Calculated properties

PtCo$_2$ [I4$_1$/amd], (001) facet, 16.4 Å thick film / N12 (remark: doubtful) / spin polarisation near the Fermi level: -69.27 %
Sr4MoVO8 [Cmmm], neutral Sr vacancy (site 2 of 2), 28-atom cell / optPBE-vdW (remark: doubtful) / spin polarisation near the Fermi level: 50.81 % / net spin moment of the cell: 2.422 μB
EuHg [Pm-3m], (110) surface, 13.4 Å film / HSE06 / spin polarisation near the Fermi level: -3.89 % / largest spin moment on one atom: 7.052 μB
Ni$_2$Ge [P6$_3$/mmc], Cr-on-Ge substitution ($\mathrm{Cr_{Ge}}$), Cr doping level: 25% / HSE06 / spin polarisation near the Fermi level: -11.70 % / largest spin moment on one atom: 3.197 μB
Cu$_5$AgCo [R3m], (11-20) facet, 6.5 Å thick film / GGA-PBEsol / spin polarisation near the Fermi level: -38.72 % / largest spin moment on one atom: 1.785 μB
Nb$_2$Cu$_3$O$_8$ [P-1] / GGA-PBEsol (remark: not the ground state) / spin polarisation near the Fermi level: -8.30 % / largest spin moment on one atom: 0.541 μB; vs lab value: ordered moment 0.89 μB (for Cu, the larger of two copper sites' moments, at 1.6 K, by neutron diffraction, on a powder)
ZnPt$_2$Fe [P4/mmm], (110) facet, 3.9 Å thick film / r²SCAN (remark: doubtful) / spin polarisation near the Fermi level: -51.00 %
Au$_4$VSc [P4/mmm], (110) facet, 9.7 Å thick film / GGA-PBEsol (remark: doubtful) / spin polarisation near the Fermi level: 16.63 %
ZrS [P4/nmm], Fe-on-Zr substitution ($\mathrm{Fe_{Zr}}$), substituted fraction x = 1/16 / r²SCAN / spin polarisation near the Fermi level: -0.23 % / largest spin moment on one atom: 2.555 μB
Os$_2$ErSi$_2$ [I4/mmm], (100) facet, 4.1 Å thick film / GGA-PBEsol / spin polarisation near the Fermi level: -51.44 % / largest spin moment on one atom: 2.522 μB
U$_2$PN$_2$ [P-3m1], Sb-on-P substitution ($\mathrm{Sb_{P}}$), substituted fraction x = 1/6 / HSE06 / spin polarisation near the Fermi level: 95.89 % / net spin moment of the cell: 18 μB / largest spin moment on one atom: 1.259 μB
Al$_3$Ag$_3$Co [R3m] / r²SCAN (remark: doubtful) / spin polarisation near the Fermi level: -16.63 %
RuTiSr$_2$O$_6$ [Fm-3m], Al-on-Ru substitution ($\mathrm{Al_{Ru}}$), substituted fraction x = 1/4 / r²SCAN / spin polarisation near the Fermi level: -99.23 % / net spin moment of the cell: 7 μB / largest spin moment on one atom: 1.389 μB
Sr2NiH5 [I4mm], neutral Sr interstitial, 32-atom cell / r²SCAN / spin polarisation near the Fermi level: -35.92 % / largest spin moment on one atom: 0.491 μB
Mn$_3$Nb$_2$Ti [P4/mmm], (110) facet, 8.5 Å thick film / AM05 / spin polarisation near the Fermi level: -23.57 % / largest spin moment on one atom: 1.505 μB
CoIn [P6/mmm], (10-10) surface, 10.4 Å film / r²SCAN (remark: doubtful) / spin polarisation near the Fermi level: -26.14 %
Cu$_8$Fe [I4/mmm], (001) facet, 3.5 Å thick film / HSE06 (remark: not the ground state) / spin polarisation near the Fermi level: 12.01 % / largest spin moment on one atom: 3.526 μB
Pd$_{12}$Rh$_2$Co [C2/m] / r2SCAN+rVV10 / spin polarisation near the Fermi level: -32.88 % / largest spin moment on one atom: 2.340 μB
RuCr$_8$ [I4/mmm], (110) facet, 6.0 Å thick film / r²SCAN (remark: doubtful) / spin polarisation near the Fermi level: -33.32 % / largest spin moment on one atom: 2.866 μB
Ti2Nb2In, (010) film, about 11 Å thick (on the ordered crystal's own axes), with Al for the outermost In / r²SCAN (remark: doubtful) / spin polarisation near the Fermi level: 3.93 % / largest spin moment on one atom: 1.291 μB
L12 Pd$_3$Fe, (311) facet, 5.8 Å thick film / r²SCAN (remark: doubtful) / spin polarisation near the Fermi level: -45.28 %
Ni5GeS2 [I4/mmm], neutral Ni-on-Ge antisite, 32-atom cell / r2SCAN+rVV10 / spin polarisation near the Fermi level: -8.69 % / largest spin moment on one atom: 1.109 μB
Fe5Co3PdNi [P4mm], (110) surface, 7.6 Å film / vdW-DF (remark: doubtful) / spin polarisation near the Fermi level: -58.75 %
CuDyAs$_2$ [P4/nmm] / BEEF-vdW / spin polarisation near the Fermi level: -63.16 % / largest spin moment on one atom: 4.604 μB; vs lab value: ordered moment 10 μB (for Dy, give or take 1, at 2.5 K, by neutron diffraction, on a polycrystal)